How well do first-principles methods describe K2FeGe3Se8 (P21)?

Band gap
- calculated, LAK: 0.70 eV
- calculated, vdW-DF3-opt2: 0.00 eV
- calculated, DFT-LDA: 0.00 eV
- calculated, HSE06, on the r2SCAN+rVV10 structure: 2.18 eV
- calculated, r2SCANh: 1.70 eV
- calculated, HSE: 2.33 eV
- calculated, PBE0: 3.03 eV
- calculated, optB86b-vdW: 0.00 eV
- calculated, GGA-PBEsol: 0.00 eV
- calculated, GGA-PBE: 0.14 eV
- calculated, r2SCAN+D4: 0.77 eV
- calculated, r2SCAN+rVV10: 0.75 eV
- calculated, r²SCAN: 0.58 eV
- calculated, PBE0, on the r2SCAN+rVV10 structure: 2.88 eV
- measured: 1.95 eV (monoclinic)

Volume
- calculated, vdW-DF-cx: 27.77 Å³/atom
- calculated, r2SCAN0: 29.87 Å³/atom
- calculated, HSE: 31.03 Å³/atom
- calculated, PBE+U: 31.29 Å³/atom
- calculated, GGA-PBE: 30.87 Å³/atom
- calculated, r2SCANh: 29.83 Å³/atom
- calculated, r²SCAN: 29.59 Å³/atom
- calculated, optB86b-vdW: 28.09 Å³/atom
- calculated, PBE0: 30.93 Å³/atom
- calculated, GGA-PBEsol: 27.76 Å³/atom
- calculated, rev-vdW-DF2: 28.27 Å³/atom
- calculated, HSEsol: 28.78 Å³/atom
- calculated, vdW-DF3-opt2: 27.85 Å³/atom
- calculated, DFT-LDA: 25.96 Å³/atom
- measured: 28.22 Å³/atom (153 K, diffraction)